Computed values

formula & space group & system & expt. & method & remark & calculated electronic band gap [eV] \\
\hline
wurtzite aluminum antimonide & - & - & AlSb (F-43m): band gap 1.6 eV (300 K) & HSE03 & - & 1.42 \\
FeP (iron monophosphide) & Pnma, No. 62 & lattice parameters set to FeAs values & - & rSCAN & - & 0.00 \\
CuLiS2 & Pnnm, No. 58 & (010) in-plane biaxial strain of -4.5%, no out-of-plane cell relaxation & - & HSE06 & - & 0.89 \\
Co2Ir & Immm, No. 71 & (010) in-plane biaxial strain of +4.5% & - & revPBE & - & 0.00 \\
GaS (gallium(II) sulfide) & P-6m2, No. 187 & - & GaS (β): band gap 2.5 eV (indirect) & PBE0@PBE & - & 2.92 \\
CdS2Zn & P3m1, No. 156 & +3% uniaxial deformation along [11-20] & - & PW91 & - & 1.36 \\
InN4Sc3 & P4/mmm, No. 123 & - & - & GW (G0W0 from PBE) & - & 1.27 \\
BaSrTi2O6 (BST50) & P4/mmm, No. 123 & - & Ba0.5Sr0.5TiO3 (alloy, Pm-3m): optical gap 3.96 eV (film) & PBE & - & 1.75 \\
ZrCl4 (zirconium tetrachloride) & P2/c, No. 13 & - & - & GLLB-SC & - & 6.01 \\
LaYO3 (lanthanum yttrium oxide) & P3m1, No. 156 & (0001) in-plane biaxial strain of -2.4% & - & rev-vdW-DF2 & - & 4.14 \\
CdS2Se2Zn3 & R3m, No. 160 & (11-20) in-plane biaxial strain of +2.4% & - & HSE06 & - & 2.07 \\
BGaInN3 & P3m1, No. 156 & - & - & r2SCAN & - & 1.13 \\
Mo2S3Se & P3m1 & +0.5% uniaxial strain along [1-100] & Mo2S3Se (alloy, P63/mmc): optical gap 1.79 eV (1 layer, photoluminescence) & GFN1-xTB (tight binding) & doubtful: it relaxed to a cell whose proportions differ from the given one's by over 8% & 0.73 \\
Pb7Si & P3m1 & - & - & r²SCAN+D3(BJ) & - & 0.00 \\
CuLiS8Ti4 & F-43m, No. 216 & - & - & WC & - & 0.00 \\
GaPb & R-3m, No. 166 & - & - & PBE & - & 0.00 \\
ZnN4H8Br2 & C2/m & +2% biaxial strain in the (001) plane & - & HSE06@PBE & - & 5.57 \\
S (sulfur) & Pbam, No. 55 & - & S (Fddd): band gap 2.6 eV (300 K) & PBE & - & 0.00 \\
α-titanium nitride bromide & - & (001) in-plane biaxial strain of +1.5% & - & HSEsol & - & 1.39 \\
Ti3C2Si & P63/mmc & +0.5% uniaxial strain along [1-100] & unstrained Ti3C2Si (P63/mmc): band gap 0 eV (a metal, no gap) & r2SCAN & - & 0.00 \\
C5Hf3Nb3 & Cm, No. 8 & (100) in-plane biaxial strain of -3%, no out-of-plane cell relaxation & - & PBE & - & 0.00 \\
HfZnZr2 & Fm-3m, No. 225 & - & - & PBE & - & 0.00 \\
RbFeF4 (rubidium tetrafluoroferrate(III)) & P4/mmm, No. 123 & - & - & WC & - & 1.13 \\
L12 triiron aluminide & - & FM & Fe3Al (Fm-3m): band gap 0 eV (metallic, no gap) & AM05 & - & 0.00 \\
Bi2GeSe2Te2 & - & two-dimensional structure & - & rVV10 & - & 0.22 \\
MnPtTe2 & P-3m1, No. 164 & - & - & LDA & - & 0.00 \\
Co4Ge3Si & Pm, No. 6 & - & - & LDA & - & 0.00 \\
PbSi2C3 & P3m1 & - & - & PW91 & - & 0.36 \\
TiTaSi2 & Pmmm & on the lattice of TiVSi2 & - & PW91 & - & 0.00 \\
Mo3S8W & Imm2, No. 44 & (010) in-plane biaxial strain of +2.4% & - & GFN1-xTB (tight binding) & doubtful: it relaxed to a cell whose proportions differ from the given one's by over 8% & 0.65 \\
ZrTaC & R3m & - & - & MS2 & - & 0.00 \\
AlCoCuPt & Pmmm, No. 47 & 9 GPa & - & PBEsol & - & 0.00 \\